Calculated properties

At the r2SCAN level, BeAl2C2 (I-42d, no. 122) shows a G of 158 GPa and an elastic modulus of 365 GPa.
At the PBE level, WS2 (P21/m, no. 11) shows a V/N of 22.0 Å³ per atom. Experimentally, WS2 (R3m) has a volume of 17.74 Å³/atom (diffraction).
According to r2SCANh, Sr2GaTaO6 (I4/m) has a magnetization M of 0.00 μB per atom.
According to r2SCAN, Lu3BBi (Pm-3m, no. 221) has a bulk modulus B of 71 GPa.
According to r2SCAN, AgCuF5 (C2/c, no. 15) has a maximum atomic magnetic moment μ_max of 1.06 μ_B and a saturation magnetization of 0.00 T.
According to r2SCAN, Cs3Sc2Sb3 (C2/m) has a V/N of 42.1 Å³ per atom.
According to r2SCAN, LiMgAlF6 (P312) has a V/N of 9.8 Å³ per atom.
According to r2SCAN+U, Cs6V2Cl7F5 (P4/mmm) has a heat of formation of -2.49 eV per atom.
According to a learned potential, which relaxed it where DFT didn't, SrMn2O4 (C2221) has a MLIP-relaxed volume of 11.65 Å³ per atom, an E_form (relaxed and evaluated with an ML potential) of -2.402 eV per atom and an energy above hull after MLIP-only relaxation of 35 meV/atom.
According to HSE06, BiAuS2 (R-3m, no. 166) has a calculated band gap of 0.30 eV.
According to r2SCAN, Pt2CuAl (P4/mmm, no. 123) has a crystal density of 14.45 g/cm³, an energy above the lowest-energy combination of other phases of 33 meV/atom, a cohesive energy Ec of 5.44 eV per atom and a N(EF) of 0.21 per eV per atom.
At the r2SCAN level, CaMn2B6 (Immm, no. 71) shows a calculated band gap of 0.00 eV.
At the PBE level, Mn3Fe (P63/mmc, no. 194) (spin polarization neglected) shows a heat of formation of 0.05 eV per atom.
According to r2SCAN, PbSc2S4 (Pnma) has a r2SCAN electronic dielectric constant of 8.56.
At the r2SCAN level, Hg4SO4 (Cccm, no. 66) shows a V/N of 24.4 Å³ per atom.
At the r2SCAN level, Hf2ZrS (R3m, no. 160) shows a magnetization M of 0.00 μB per atom.
According to r2SCAN+U, LiCoMnF6 (P42nm) has an energy above the lowest-energy combination of other phases of 24 meV/atom.
At the HSE06 level, RbAuBr4 (P21/c, no. 14) shows a calculated smallest direct band-gap energy Eg,dir of 2.52 eV.
According to PBE, Ni has a V/N of 10.9 Å³ per atom. Experiment gives it a volume of 10.94 Å³/atom (293 K, diffraction).
At the r2SCAN level, Sr2Zn2SnN4 (R-3m) shows a heat of formation of -0.41 eV per atom.
At the r2SCAN level, NaSrFeH6 (F-43m, no. 216) shows a magnetization M of 0.00 μB per atom.
At the PBE level, Ca5Pb3 (P63/mcm, no. 193) shows a V/N of 33.7 Å³ per atom.
According to r2SCAN+U, Fe2OF4·2H2O (Cmce, no. 64) has a calculated band gap of 3.54 eV.
According to PBE, CaAs2O6 (P-31m, no. 162) has a bulk modulus B of 116 GPa.
At the r2SCAN+rVV10 level, β-PbO shows a V/N of 19.2 Å³ per atom. Measurements on it find a volume of 19.08 Å³/atom (diffraction).
According to r2SCAN, TmCd2 (P6/mmm, no. 191) has a V/N of 23.4 Å³ per atom. Experimentally, TmCd2 (P-3m1) has a volume of 23.46 Å³/atom (diffraction).
According to G₀W₀@r2SCAN, RbAuCl3 (C2/m) (start: r²SCAN) has a G0W0-corrected r2SCAN minimum direct band gap of 1.35 eV and a G₀W₀/r²SCAN gap difference Eg(direct) − Eg(fundamental) of 0.14 eV.
At the G0W0 with the Bethe-Salpeter equation (from r2SCAN) level, SrHf(BO3)2 (R-3, no. 148) (remark: estimated for the indirect exciton, with the direct one at 7.06 eV) shows a calculated optical gap E_opt from G_0W_0 plus the Bethe-Salpeter equation of 6.96 eV.
According to r2SCAN, NdZn5 (P6/mmm, no. 191) has a heat of formation of -0.36 eV per atom.
At the PBE level, Cs2Pt (Fm-3m, no. 225) shows a magnetization M of 0.00 μB per atom.
According to r2SCAN, Li2MgTiO4 (P21/c, no. 14) has a heat of formation of -2.84 eV per atom.
At the PBEsol+DMFT at 600 K, paramagnetic level, Cu2ZnO3 (F222, no. 22) (double counting: following, kelvin: 600) shows a largest long-time local moment (z component, paramagnetic DMFT) of 0.8 μ_B and a largest single-axis instantaneous local moment from dynamical mean-field theory of 0.94 μ_B.